Mg2GeHfO6 (R3) / GGA-PBE (remark: doubtful) / orientationally averaged effective hole mass (harmonic average): 1.692 m0
bismuth niobium bromide (BiNbBr8) (#12) / PBE+D3(BJ) / orientationally averaged effective hole mass (harmonic average): 0.513 m0 / Hill shear modulus: 6.76 GPa / polycrystalline Young's modulus (Hill): 17.30 GPa / Poisson's ratio ν_H in the Hill approximation: 0.280
In2SeS (#160) / LDA / orientationally averaged effective hole mass (harmonic average): 0.142 m0 / Hill shear modulus: 19.75 GPa / polycrystalline Young's modulus (Hill): 50.49 GPa / C11: 77.99 GPa / C12: 27.79 GPa
alpha-SnSe, +2.4% biaxial strain in (100), no Poisson relaxation / LDA / orientationally averaged effective hole mass (harmonic average): 0.268 m0 / strain energy: 8.792 meV per atom / ⟨σ_∥⟩ (tension positive): 2.125 GPa; vs expt.: unstrained SnSe (Pnma): hole mass = 0.35 m_e (photoemission)